First-principles data

Crystal  Symmetry  System  experimental value  Functional  Result
CrB-type VB  Cmcm  (001) surface, 5.9 Å film  -  LDA  workfunction 4.34 eV
Ga$_{4}$P$_{3}$As  Amm2, #38  -  GaP0.75As0.25 (alloy, F-43m): band gap 2.12 eV (300 K, indirect, single-crystal epitaxial film, optical measurement)  PBE  calculated widest band gap in the vicinity of the Fermi level 1.100 eV; calculated highest occupied to lowest unoccupied eigenvalue gap 1.100 eV
InAl$_{3}$N$_{4}$ (indium aluminum nitride)  P3m1, #156  silicon incorporated on the aluminum sublattice (site 1 of 3), 1 in 12  -  PBEsol  substitutional energy 1.40 eV
10H-PbI$_{2}$  -  2D slab, 2 layers  -  PBE+D3  valence band maximum below the vacuum level 6.34 eV
LuAl3  P63/mmc  (0001) surface, 9.2 Å film  bulk LuAl3 (Pm-3m): band gap 0 eV (a metal, no gap)  PBEsol  calculated E$_{gap}$ 0.00 eV
dyscrasite (Ag$_{3}$Sb)  Pmm2, #25  -  a = 3.008, b = 4.828, c = 5.214 Å (on the paper's own axes), density 9.74 g/cm³ (dyscrasite)  LDA  a 3.121 angstrom; unit cell dimension b 4.622 angstrom; unit-cell edge length c 5.037 angstrom; ρ$_{calc}$ 10.18 g/cm³; mean nearest-neighbour distance 2.861 angstrom; Ag–neighbour distance averaged over the 12 closest atoms 2.951 angstrom
1T'-MoTe$_{2}$  -  -  MoTe2 (P63/mmc): volume 24.96 Å³/atom (diffraction)  PBE+D3(BJ)  V/N 24.2 Å³/atom
Y$_{2}$ScNbO$_{7}$ (yttrium scandium niobium oxide)  Cm, #8  -  -  SevenNet-l3i5 (machine-learned potential)  ΔH$_{f}$ -3.24 eV atom⁻¹